Calculated properties

Q: What does PET-OMAD-S+D3(BJ) (machine-learned potential) give for InGaSeTe (Cm) (remark: doubtful: it relaxed to a cell whose proportions differ from the given one's by over 8%; without LO-TO splitting)?
A: The top zone-centre optical mode is 234 cm⁻¹.

Task: estimate the HSE03 result for a 2D sheet of Sn₂ZnO₃ (P2₁/m, #11) (N = 2 layers).
Answer: calculated band gap 2.2 eV

Task: estimate the GGA-PBEsol result for CdInAlO4 (R3m) (remark: doubtful).
Answer: orientationally averaged electronic relative permittivity εr,∞ 4.792 and polarization-averaged long-wavelength refractive index 2.189

Task: estimate the r²SCAN result for Cl substituting for O in ferroelectric LiNbO3 (R3c) (1 in 24).
Answer: lattice parameter a 5.188 Å, length of lattice vector c 14.07 Å, average nearest-neighbor distance at the 4-coordinate dopant site 2.412 Å and relative change in mean atomic volume 3.973 %

Task: estimate the GGA-PBEsol result for a neutral Ga-on-Cd antisite in defect chalcopyrite CdGa2Se4 (I-4) (under +3% of biaxial strain in the (001) plane, 35-atom cell, from the pure elements).
Answer: formation energy E_f 1.0 eV

Q: What does LDA give for a 2D sheet of rhombohedral Bi₂Se₃ (N = 2 layers)?
A: The average electron effective mass is 0.09 m₀.

Q: What does LDA give for the (11-20) surface of CuPt-ordered Ga2AsSb (R3m) (4.2 Å film)?
A: The valence band maximum below the vacuum level is 5.2 eV.

Task: estimate the PBE+D3(BJ) result for SnS₂ (P4₂/nmc, #137) (remark: doubtful).
Answer: static dielectric constant κ 12
Measurements on SnS2 (P-3m1) find a static permittivity of 6.2 (along c).

Q: What does GGA-PBEsol give for HfMoN₂ (P6̄m2, #187)?
A: The bulk modulus B0 is 313 GPa.

Task: estimate the GGA-PBE result for GaInO₃ (R3̄, #148) (remark: doubtful: it includes the strain energy of another functional's geometry).
Answer: formation energy per atom -1.6 eV per atom

Q: What does GGA-PBE give for InGa₂SbAs₂(112̄0) surface (P3m1, #156) (film thickness 4.3 Å)?
A: The valence band maximum below the vacuum level is 5.1 eV.

Q: What does HSE06@PBE give for ordered Mg₀.₂₅Cd₀.₂₅Zn₀.₅O (Pm, #6)?
A: The calculated maximum gap around the Fermi energy is 2.243 eV and the calculated E_LUMO − E_HOMO is 2.243 eV.

Task: estimate the LDA result for a (101̄0) slab of PtCuSn₂ (film thickness ~11 Å).
Answer: lattice parameter a 4.084 Å, lattice parameter b 5.198 Å, average distance from each atom to its closest neighbor 2.615 Å and vertical height h between the lowest and highest atoms 9.154 Å

Q: What does GGA-PBE give for beta-TaNO(0 0 1) surface (P2₁/c, #14) (film thickness 10.1 Å)?
A: The valence band maximum below the vacuum level is 6.9 eV.

Task: estimate the GGA-PBEsol result for rock-salt TaC(0 0 1) surface (Fm3̄m, #225) (film thickness 11.1 Å).
Answer: average distance from each atom to its closest neighbor 2.171 Å, distance between the top and bottom atomic planes of the slab 9.035 Å and shortest interatomic contact 2.095 Å

Q: What does GGA-PBEsol give for a neutral S-on-Se antisite in a sheet of Ge2SSe (36-atom cell)?
A: The conduction band minimum below the vacuum level is 3.4 eV.

Task: estimate the GGA-PBEsol result for CaMg5Te6 (Cm).
Answer: formation energy per atom -0.9 eV per atom

Q: What does LDA give for a 2D sheet of Sb₂SSeTe (R3m, #160) (N = 2 layers) (remark: doubtful)?
A: The valence band maximum below the vacuum level is 5.3 eV.

Q: What does HSE06@PBE give for the (010) surface of In2GaP3 (Imm2) (18.2 Å film)?
A: The valence band maximum below the vacuum level is 5.5 eV.

Task: estimate the PBE+D3(BJ) result for a 2D sheet of Sn₂NBr (Pmn2₁, #31) (N = 2 layers).
Answer: valence band maximum below the vacuum level 5.3 eV

Q: What does GGA-PBEsol give for Ga4AlN5 (I-4)?
A: The formation energy per atom is -0.8 eV per atom.

Q: What does GGA-PBEsol give for ordered PdGe₀.₅Si₀.₅(0 1 0) surface (P2₁/m, #11) (film thickness 6.9 Å)?
A: The electron work function is 4.6 eV.

Q: What does GGA-PBEsol give for the neutral point defect Va_In in ordered CuIn₀.₅Al₀.₅O₂ (C2/m, #12) (biaxial ε∥ = -0.5%, (001) plane in the ordered lattice's basis, cell size 32 atoms)?
A: The mean radial displacement of the defect's first coordination shell (positive outward) is 0.130 Å and the greatest distance moved by any host atom is 0.243 Å.

Task: estimate the LDA result for the point defect In_Si in wurtzite Si₀.₅Ge₀.₅ (25% In-doped).
Answer: lattice parameter a 3.892 Å, length of lattice vector c 6.738 Å, average nearest-neighbor distance at the 4-coordinate dopant site 2.604 Å and relative change in mean atomic volume 6.187 %

Task: estimate the WC result for NaYBi(1 0 0) surface (I4/mmm, #139) (film thickness 6.7 Å).
Answer: density of states within about 0.2 eV of the Fermi energy 0.739 states/eV per atom

Task: estimate the GGA-PBE result for the (010) surface of InGa2P3 (Imm2) (17.7 Å film) (remark: doubtful: it includes the strain energy of another functional's geometry).
Answer: surface energy γ 0.7 J/m^2

Q: What does GGA-PBEsol give for IrCoCdSi(1 1 0) surface (P4mm, #99) (film thickness 8.0 Å)?
A: The electron work function is 4.8 eV.

Task: estimate the PW91 result for rutile VO₂(0 0 1) surface (film thickness 8.2 Å).
Answer: density of states within about 0.2 eV of the Fermi energy 0.496 states/eV per atom

Task: estimate the GGA-PBEsol result for SnHfGe₂(112̄0) surface (R3m, #160) (film thickness 17.4 Å) (remark: doubtful: the cells may differ in a second way, such as a distortion that only some of them made, so their differences needn't come from the stated change).
Answer: electron work function 4.4 eV

Q: What does r²SCAN give for GeSi3 (P3m1)?
A: The mean atomic volume is 21 Å^3/atom.

Q: What does PET-OMAD-S (machine-learned potential) give for PbSi₂Ge₃ (Pmn2₁, #31)?
A: The formation energy per atom is 0.2 eV per atom.

Task: estimate the PBE+D3(BJ) result for the point defect Br_Se (next to 2 Hf and 1 Ta) in HfTaSe₂Te₂ (Pm, #6) (substituted fraction x = 1/8).
Answer: lattice parameter a 6.325 Å, lattice parameter b 3.664 Å, length of lattice vector c 6.417 Å, average nearest-neighbor distance at the 3-coordinate dopant site 2.782 Å and relative change in mean atomic volume 1.279 %